r2SCAN+U gives MgNi2O3 [R3m] a compression modulus of 195 GPa.
r2SCAN gives Li2Sr2IF5 [P4/nmm] a compression modulus of 28 GPa.
r2SCAN gives CuZn16Sn8Si8P31 [P1] a compression modulus of 78 GPa.
r2SCAN+U gives alpha-Fe2O3 a compression modulus of 215 GPa. When it is measured, the bulk modulus is 202.7 GPa (hematite, polycrystal, 298 K, isothermal, ultrasonic interferometry).
r2SCAN predicts that Ti9Fe4Ir3Bi2 [P4mm] has a compression modulus of 114 GPa.
r2SCAN predicts that YAH (YAlO3) has a compression modulus of 188 GPa. Measurements on YAlO3 (Pnma) find a bulk modulus of 192 GPa (isothermal equation of state from diffraction to 8.8 GPa).
r2SCAN+rVV10 predicts that SnO [P4/ncc] has a compression modulus of 22 GPa. Experimentally, SnO (P4/nmm) has a bulk modulus of 35 GPa (powder, energy-dispersive X-ray diffraction under pressure).
r2SCAN+rVV10 gives Rh5Bi8 [C2/m] a compression modulus of 65 GPa.
PBEsol gives Y2Ni2Cd [P4/mbm] a compression modulus of 88 GPa.
r2SCAN+rVV10 gives Bi31TcAs16S32 [Pm] a compression modulus of 38 GPa.
r2SCAN+rVV10 predicts that K4LaBi3S8 [R-3m] has a compression modulus of 48 GPa.
r2SCAN predicts that Ta2O5 [I4/mmm] has a compression modulus of 189 GPa.
r2SCAN+rVV10 gives BaSc2ZrS6 [C2/m] a compression modulus of 46 GPa.
r2SCAN gives ThRhAsO [P4/nmm] a compression modulus of 159 GPa.
r2SCAN predicts that antiperovskite Mg3AsN has a compression modulus of 95 GPa.
r2SCAN+U gives NaFeAs2O7 [P-1] a compression modulus of 42 GPa.